Simulation summary

monoclinic Mn$_{2}$Cl$_{5}$ (space group P2$_{1}$) was studied in r²SCAN+U, where its net magnetization equals 0.0 μB per atom.
Bi2AcO4Cl (space group P4/mmm) was studied in r²SCAN+rVV10, where its minimum optical phonon frequency at q = 0 equals 50 cm-1 and its highest Γ-point phonon frequency including LO–TO splitting equals 516 cm-1.
Within hybrid DFT (HSE06), SrHgTe2 (space group R-3m) is found to have a theoretical energy gap of 0.7 eV.
Within DFT-PBE, double perovskite Sr$_{2}$CaMoO$_{6}$ is found to have an E$_{f}$ of -2.7 eV per atom.
tetragonal beryllium arsenide (space group I$\bar{4}$2d) was studied in r²SCANh, where its net magnetization equals 0.0 μB per atom.
Within r²SCAN+U, cubic ordered Ba$_{0.5}$Sr$_{0.5}$MnO$_{3}$ (space group Fm$\bar{3}$m) is found to have a theoretical energy gap of 0.7 eV.
Eu2O(O2)2 (space group P-3m1) was studied in DFT-PBE, where its E$_{f}$ equals -1.7 eV per atom.
orthorhombic Ni$_{4}$Ta$_{2}$O$_{9}$ (space group Pbcn) was studied in derived from a Pourbaix diagram (r²SCAN+U, with tabulated energies of ions and oxides), where its highest energy above the Pourbaix hull per Ni atom at pH 14 for potentials from 0.6 to 1.5 V equals 0.36 eV.